DFT results

At the PBE+D3(BJ) level, aluminum trichloride in C2/m (+2% biaxial strain in the (001) plane) shows an εs of 5.7. According to r2SCAN, hexagonal trisodium antimonide in P63/mmc (-1.5% biaxial strain in the (0001) plane) has an electron effective mass of 0.12 m_e. At the r2SCAN level, hcp elemental tin shows a density of states within about 0.2 eV of the Fermi energy of 0.487 states/eV per atom. According to PBEsol, AlSc2InSe6 in R3 has an electron effective mass of 0.55 m_e. According to optB86b-vdW, TiZrMg2S6 in R3 (-1% uniaxial strain along [11-20]) has a theoretical Eg of 1.03 eV. At the PBEsol level, strontium hydride chloride in P63/mmc shows a G_VRH of 25.80 GPa, a Young's modulus E in the Hill approximation of 63.24 GPa, a stiffness matrix element C11 of 82.39 GPa, a stiffness matrix element C12 of 24.17 GPa and a stiffness matrix element C13 of 23.74 GPa. At the PBE level, Zn2Cd2MgO5 in C2/m shows an atomic volume of 11.6 Å³/atom. According to PBE, Cd2SSe in P63mc (remark: doubtful) has an atomic volume of 27.9 Å³/atom. According to GFN1-xTB (tight binding), ZrTi3O8 in C222 (+1.5% uniaxial strain along [010], other dimensions held) (remark: doubtful) has an electron effective mass of 1.30 m_e. According to PBE, silver indium ditelluride in P-4m2 (at 1.5 GPa) has a ΔV/V0 of -3.562 %. According to revTPSS, Al9HfTaTi in Fmm2 has a density of states within about 0.4 eV of the Fermi energy of 0.310 states/eV per atom. According to SevenNet-l3i5 (machine-learned potential), CuZnMg in Imma (+2.4% uniaxial strain along [100]) has an atomic volume of 15.5 Å³/atom. According to MACE-MPA-0 (machine-learned potential), Cu2SrBaO4 in Amm2 (-1.6% uniaxial strain along [100]) has a strain energy Es of 1.909 meV per atom and an applied uniaxial stress (σ > 0 for tension) of -2.425 GPa. As measured, CoFe (Pm-3m) has an ordered moment of 2.9 μB (for Fe). According to PBEsol, B2 CoFe in Pm-3m has a stiffness matrix element C12 of 177.8 GPa, a largest single-site spin moment (m_max) of 2.714 μB, a Poisson's ratio (Voigt–Reuss–Hill average) of 0.301, a polycrystalline longitudinal elastic wave velocity vl of 6.318 km s⁻¹, a polycrystalline shear wave velocity of 3.370 km s⁻¹ and a Debye temperature ΘD from the average sound velocity of 504.6 K. In the lab, MnNaSb (P4/nmm) shows a = 4.447 Å (powder, 24 K, neutron diffraction) and a density of 4.39 g/cm³ (Cu2Sb type, measured density). According to PBEsol, MnNaSb in P4/nmm has a lattice parameter a of 4.315 Å, a c-axis lattice parameter of 7.407 Å, a crystal density of 4.809 g/cm3, a mean nearest-neighbor separation of 2.857 Å, a shortest Sb nearest-neighbour distance of 2.686 Å and a longest Sb bond length in the first coordination shell of 2.686 Å. At the BLYP level, NaSbTe2 in R-3m shows an E − E(P3m1) of -57.82 meV per atom.